formula	space group	system	lab value	functional	remark	computed band gap [eV]
B2 CsI	-	at the r2SCAN+rVV10 geometry	optical gap 5.88 eV (9 K, three-photon spectroscopy)	r2SCANh	-	5.18
In2BP3O12	P63/m	-	-	r2SCAN+D4	-	4.91
Pb₂KCl₅	P2₁/c	-	band gap 4.79 eV (monoclinic)	DFT-HSE06	it relaxed far from the starting structure	4.64
ZnCo2O4	Fd-3m	-	ZnCo2O4 (Fd-3m): band gap 1.3 eV (film, x-ray photoemission and absorption with optical spectroscopy)	BEEF-vdW	-	0.88
PbCsI₂Br	Pnma	at the r2SCAN+rVV10 geometry	-	DD-r2SCANH with spin-orbit coupling	-	1.94
InBa₃S₄Cl	I4/mcm	at the r2SCAN+rVV10 geometry	-	LC-ωPBE	-	8.89
tolbachite (CuCl₂)	C2/m	-	-	HSEsol	-	2.86
antifluorite Mg₂Si	-	-	band gap 0.77 eV (antifluorite, 0 K)	BEEF-vdW	-	0.39
rock-salt NaF	Fm-3m	-	band gap 11.5 eV (approximate)	DFT-r2SCAN	-	7.19
GaF3	R-3c	on the r2SCAN structure	band gap 9.8 eV	LC-ωPBE	-	13.58
VAgRb₂S₄	Fddd	at the r2SCAN+rVV10 geometry	-	G0W0@PBE	-	2.82
Bi₃O₄Cl	C2/c	with r2SCAN cell and atomic positions	optical gap 2.79 eV (powder, indirect)	G0W0@r2SCAN	-	4.01
tetragonal perovskite TiPbO₃	-	-	-	B3LYP	it relaxed far from the starting structure	3.76
eskolaite (Cr₂O₃)	-	at the r2SCAN+U geometry	band gap 3.5 eV (eskolaite)	G0W0@HSE06	-	4.89
monoclinic WO₃	P2₁/c	with r2SCAN cell and atomic positions	band gap 2.7 eV	DFT-HSE06	-	2.93
hexagonal GaInO₃	-	-	GaInO3 (β-Ga2O3 type, C2/m): band gap 3.3 eV (approximate)	BEEF-vdW	-	1.33
Tl2Hg3Te4	C2/c	on the r2SCAN+rVV10 structure	optical gap 0.9 eV (at an unstated temperature)	HSE06 with spin-orbit coupling	-	1.12
β-Ag2Te	P21/c	-	band gap 0.03 eV (p-type sample, from transport analysis assuming acoustic phonon scattering (r = 0))	r2SCAN, corrected for spin-orbit coupling	-	0.00
Zn2Mo3O8	P63mc	-	band gap 1.55 eV (single crystal, photoelectrochemical photocurrent spectrum)	RPBE	-	1.69
jeppeite (Ti₆K₂O₁₃)	C2/m	-	band gap 3.5 eV (powder)	r2SCAN0	-	5.65
Tl₆SeI₄	P4/mnc	at the r2SCAN+rVV10 geometry	band gap 1.86 eV (single crystal, indirect)	DFT-HSE06	-	1.94
double perovskite WZnBa₂O₆	-	with r2SCAN cell and atomic positions	-	an optimally tuned hybrid with spin-orbit coupling	-	4.90
X2-Y₂SiO₅	-	-	optical gap 6.69 eV (8 K)	r2SCANh	-	6.31
monoclinic Li2ZrO3	C2/c	-	smallest direct gap 5.5 eV (powder, UV-vis diffuse reflectance)	r2SCAN+D4	-	4.47